First-principles data

CoRu3 in P-6m2, on the lattice of CoCu3 by PBE => average nearest-neighbor distance ⟨dNN⟩ 2.516 Å, mean distance d_avg of the 12 nearest atoms from the Ru site 2.552 Å
CdHgZn2S4 in P3m1, at a pressure of 8 GPa by PBE+D3(BJ) => mh* (harmonic average over directions) 0.368 m_0
MoAu7 in Im-3m by r2SCAN => D(E) averaged from about 0.2 eV below to about 0.2 eV above EF 0.345 states/eV per atom, electron spin polarization in an energy window around EF 44.01 %, maximum atom-resolved spin moment 2.825 Bohr magnetons
Cu2CoAl in P-3m1, [0001] axis strained uniaxially by +1.5% by r2SCAN => D(E) averaged from about 0.4 eV below to about 0.4 eV above EF 0.455 states/eV per atom, maximum atom-resolved spin moment 1.998 Bohr magnetons, ΔE vs. the undeformed cell 2.159 meV per atom, uniaxial stress (tension positive) 3.890 GPa
HfGe2SiO8 in P2 by SCAN => average electron effective mass 0.39 m_0
SnPbGe2 in P-4m2 by PET-OMat-S (machine-learned potential) => cell volume per atom 31.8 Å^3/atom
LiHgB2C2 in P-3m1 by PBE => D_calc 6.469 g cm⁻³, average nearest-neighbor distance ⟨dNN⟩ 1.919 Å, lattice parameter along the a axis 2.770 Å, lattice constant c 9.779 Å, mean distance d_avg of the 18 nearest atoms from the Hg site 3.279 Å
HfVN2 in P-6m2 by LDA => cell volume per atom 9.7 Å^3/atom
MoSSe, two-dimensional structure by PET-OMAD-S (machine-learned potential) => lowest zone-center optical phonon frequency (negative if imaginary) 201.5 1/cm
PdCu5 in C2/m, under biaxial strain of -0.8% in the (010) plane by PBEsol => D(E) averaged from about 0.2 eV below to about 0.2 eV above EF 0.306 states/eV per atom
AlGa3O6 in R3, under biaxial strain of +2% in the (0001) plane by HSE06@PBE => calculated minimum direct band gap 4.338 eV; vs observed: Al0.5Ga1.5O3 (alloy, monoclinic beta, C2/m): band gap 5.15 eV (film, XPS energy loss onset)
NaYMn2O6 in P-6m2 by PBE => D_calc 4.647 g cm⁻³, average nearest-neighbor distance ⟨dNN⟩ 2.039 Å, lattice parameter along the a axis 5.206 Å, lattice constant c 4.837 Å, mean distance d_avg of the 12 nearest atoms from the Na site 2.740 Å
Mo2V2S5Se3 in P3m1, -0.8% uniaxial strain along [1-100] by PBE+D3(BJ) => total magnetic moment per atom 0.14 Bohr magnetons per atom
MnMo3P4 in P-6m2, at 5 GPa by revPBE => D(E) averaged from about 0.2 eV below to about 0.2 eV above EF 0.459 states/eV per atom, electron spin polarization in an energy window around EF 7.87 %, maximum atom-resolved spin moment 0.825 Bohr magnetons
Ta2Zr3Al in R32 by PBEsol => formation energy per atom 0.04 eV atom⁻¹
SnGeSi6 in R3m by LDA => lowest zone-center optical phonon frequency (negative if imaginary) 81.15 1/cm
lithium manganese arsenate in Pnma, [001] axis strained uniaxially by +0.5% by PBE (remark: not the ground state) => cell volume per atom 12.0 Å^3/atom
Ge3Si in P3m1 by MACE-MPA-0 (machine-learned potential) (remark: without LO-TO splitting) => highest Γ-point phonon frequency 330 1/cm
Ga4P3Sb in Amm2, +0.5% uniaxial strain along [100] by PBEsol (remark: doubtful: the gap is so narrow that the bands may be crossed or inverted) => calculated minimum direct band gap 0.108 eV
Mg6SSe5 in R3 by BLYP (remark: doubtful: it includes the strain energy of another functional's geometry) => formation energy per atom -1.47 eV atom⁻¹
lithium oxide in Fm-3m by GW (G0W0 from PBE) => calculated minimum direct band gap 7.879 eV
Ti2Pt2GeSi in P-4m2, under biaxial strain of +1.5% in the (001) plane by GW (G0W0 from PBE) => calculated bandgap 1.14 eV
rock-salt YAs in Fm-3m by PBEsol => cell volume per atom 23.7 Å^3/atom; vs observed: volume 24.21 Å³/atom (diffraction)
PdFe in R-3m by LDA => total magnetic moment per atom 1.56 Bohr magnetons per atom; vs observed: PdFe (alloy, Fm-3m): saturation moment per atom 1.685 μB (magnetic induction)
Sr4ZrSn3O12 in Pmmm, at 2 GPa by PET-OMAD-S (machine-learned potential) => cell volume per atom 13.4 Å^3/atom
RuFeSi4 in R-3m by MACE-MPA-0 (machine-learned potential) => lowest zone-center optical phonon frequency (negative if imaginary) 99.12 1/cm
MoTe2, sheet, -0.75% uniaxial strain in its plane, at right angles to a shortest lattice vector by LDA => E_vac − EF 4.71 eV
PtSO in R3m, cell parameters taken from NiSO by LDA => calculated bandgap 0.62 eV
Cr3GeO8 in Pmmm by PBE => calculated bandgap 0.00 eV
TaMo3Se8 in P-6m2 by GFN1-xTB (tight binding) (remark: without LO-TO splitting) => highest Γ-point phonon frequency 292 1/cm
antimony telluride, two-dimensional structure, strained +0.5% along both in-plane axes by PBE (remark: without LO-TO splitting) => highest Γ-point phonon frequency 168 1/cm
B2 PdCu in Pm-3m, at a pressure of 12 GPa by WC => mean carrier speed at the Fermi energy 3.797 10⁵ m/s, Drude ħω_p (rms average over x, y and z) 6.270 eV, product of resistivity and electron mean free path, averaged over directions 7.958 10⁻¹⁶ Ω m²